DFT results

Task: estimate the PET-OMAD-S (machine-learned potential) result for Ag5Se2S [Imm2, No. 44].
Answer: bulk elastic modulus 47 GPa

Task: estimate the PET-OMAD-S (machine-learned potential) result for intermetallic Mg3Y3Au2Cu [P-62m, No. 189].
Answer: bulk elastic modulus 68 GPa

When ZnSiP2 (I-42d) is measured, the bulk modulus is 97.5 GPa (powder).
Q: What does HSE12s give for chalcopyrite ZnSiP2 [I-42d, No. 122]?
A: The bulk elastic modulus is 93 GPa.

Task: estimate the PBEsol result for the yttrium silver silicide Y3Ag2Si4 [C2/m, No. 12].
Answer: bulk elastic modulus 98 GPa